First-principles data

Mg4ScAg [P4/mmm] was studied in PET-MAD-S 1.6 (machine-learned potential) (remark: without LO-TO splitting), where its highest zone-center phonon frequency equals 255 cm⁻¹.
TiSi6C7 [R3m] was studied in DFT-r2SCAN (remark: without LO-TO splitting), where its highest zone-center phonon frequency equals 931 cm⁻¹.
VWS3Se [P3m1] was studied in HSE06+D3(BJ) (remark: without LO-TO splitting), where its highest zone-center phonon frequency equals 469 cm⁻¹.
Within DFT-PBEsol, Ta$_3$Cr$_2$ [R$\bar{3}$m, #166] (remark: without LO-TO splitting) is found to have a highest zone-center phonon frequency of 258 cm⁻¹.
InGaAl2Sb3As [Cm] was studied in BEEF-vdW (remark: without LO-TO splitting), where its highest zone-center phonon frequency equals 316 cm⁻¹.
Within DFT-PBEsol, CdHg2S2Se [R3m] (remark: without LO-TO splitting) is found to have a highest zone-center phonon frequency of 280 cm⁻¹.
Ca3GaO [Pm-3m] (+1.6% biaxial strain in the (001) plane, other dimensions held) was studied in DFT-r2SCAN (remark: without LO-TO splitting), where its highest zone-center phonon frequency equals 306 cm⁻¹.
Within DFT-r2SCAN, SrCaMgSe3 [C2/c] (remark: without LO-TO splitting) is found to have a highest zone-center phonon frequency of 249 cm⁻¹.
YHBrI [P63mc] (+2% uniaxial strain along [0001]) was studied in rVV10 (remark: without LO-TO splitting), where its highest zone-center phonon frequency equals 986 cm⁻¹.
Within DFT-PBEsol, La$_8$AgAuAl$_2$ [I4/mmm, #139] (+1.5% shear strain between [100] and [001]) (remark: without LO-TO splitting) is found to have a highest zone-center phonon frequency of 225 cm⁻¹.
YHfPdCu [F-43m] was studied in SevenNet-0 (machine-learned potential) (remark: without LO-TO splitting), where its highest zone-center phonon frequency equals 143 cm⁻¹.
GaAl$_3$P$_3$N [Pmm2, #25] was studied in DFT-r2SCAN (remark: without LO-TO splitting), where its highest zone-center phonon frequency equals 543 cm⁻¹.
Within DFT-PBEsol, gamma′-Ni3Al [Pm-3m] (+1% uniaxial strain along [001]) (remark: without LO-TO splitting) is found to have a highest zone-center phonon frequency of 343 cm⁻¹.
Within DFT-r2SCAN, LiAu$_2$SbS$_4$ [I$\bar{4}$, #82] (remark: without LO-TO splitting) is found to have a highest zone-center phonon frequency of 350 cm⁻¹.
Sc$_2$GaN$_3$ [I4/mmm, #139] (-1% biaxial strain in the (001) plane) was studied in DFT-PBEsol (remark: without LO-TO splitting), where its highest zone-center phonon frequency equals 633 cm⁻¹.
Within DFT-r2SCAN, RbCsMgBrCl$_3$ [I4mm, #107] (+2% biaxial strain in the (001) plane) (remark: without LO-TO splitting) is found to have a highest zone-center phonon frequency of 273 cm⁻¹.
Cs$_2$K$_2$ZnSb$_2$ [R$\bar{3}$m, #166] was studied in DFT-r2SCAN (remark: without LO-TO splitting), where its highest zone-center phonon frequency equals 279 cm⁻¹.
sulfurous anhydride [P2$_1$2$_1$2$_1$, #19] (+4.5% shear strain between [001] and [010]) was studied in rVV10 (remark: without LO-TO splitting), where its highest zone-center phonon frequency equals 1237 cm⁻¹. Measurements on unstrained SO2 (Aea2) find a highest zone-centre phonon of 1322 cm⁻¹ (infrared absorption).
GeSb$_2$Se$_2$Te$_2$ [R$\bar{3}$m, #166] (-2% biaxial strain in the (10-10) plane) was studied in DFT-r2SCAN (remark: without LO-TO splitting), where its highest zone-center phonon frequency equals 177 cm⁻¹.
HfPt2Ni [P4/mmm] was studied in DFT-PBEsol (remark: without LO-TO splitting), where its highest zone-center phonon frequency equals 192 cm⁻¹.
Zr$_4$S$_3$SeTe$_4$ [P3m1, #156] (on the lattice of Sn4S3SeTe4) was studied in rVV10 (remark: without LO-TO splitting), where its highest zone-center phonon frequency equals 257 cm⁻¹.
Zr2Te3SeCl4 [Cm] (+3% shear strain between [100] and [010]) was studied in DFT-PBEsol (remark: doubtful: it relaxed to a cell whose proportions differ from the given one's by over 8%; without LO-TO splitting), where its highest zone-center phonon frequency equals 280 cm⁻¹.
Au$_3$TaS$_3$Te [R3m, #160] was studied in DFT-PBEsol (remark: without LO-TO splitting), where its highest zone-center phonon frequency equals 380 cm⁻¹.
Cs$_3$RbPd$_2$Te$_4$ [C2, #5] was studied in DFT-r2SCAN (remark: without LO-TO splitting), where its highest zone-center phonon frequency equals 189 cm⁻¹.
Within DFT-r2SCAN, NaCl-type baria (+0.5% biaxial strain in the (110) plane) (remark: without LO-TO splitting) is found to have a highest zone-center phonon frequency of 106 cm⁻¹. Experimentally, unstrained BaO (Fm-3m) has a highest zone-centre phonon of 146 cm⁻¹ (infrared TO mode).
PtAl4Ga [P4/mmm] was studied in DFT-HSE06 (remark: without LO-TO splitting), where its highest zone-center phonon frequency equals 325 cm⁻¹.
Within AM05, Ag$_3$VTe$_4$ [P$\bar{4}$3m, #215] (+2% biaxial strain in the (110) plane) (remark: without LO-TO splitting) is found to have a highest zone-center phonon frequency of 261 cm⁻¹.
Within BEEF-vdW, In$_3$GaAs$_3$Sb [Pmm2, #25] (remark: without LO-TO splitting) is found to have a highest zone-center phonon frequency of 220 cm⁻¹.
Within PET-MAD-S 1.6 (machine-learned potential), VNbSiGe [Pmm2, #25] (remark: without LO-TO splitting) is found to have a highest zone-center phonon frequency of 366 cm⁻¹.
ordered Ga$_{0.875}$Al$_{0.125}$S [P3m1, #156] (+1% uniaxial strain along [11-20], other dimensions held) was studied in r2SCAN+D3(BJ) (remark: without LO-TO splitting), where its highest zone-center phonon frequency equals 462 cm⁻¹.
Bi2Se2IBr [Pm] (+2.4% uniaxial strain along [001], other dimensions held) was studied in MACE-MPA-0+D3(BJ) (machine-learned potential) (remark: without LO-TO splitting), where its highest zone-center phonon frequency equals 173 cm⁻¹.
infinite-layer LaNiO$_2$ (-1% biaxial strain in the (100) plane) was studied in DFT-r2SCAN (remark: doubtful; without LO-TO splitting), where its highest zone-center phonon frequency equals 578 cm⁻¹.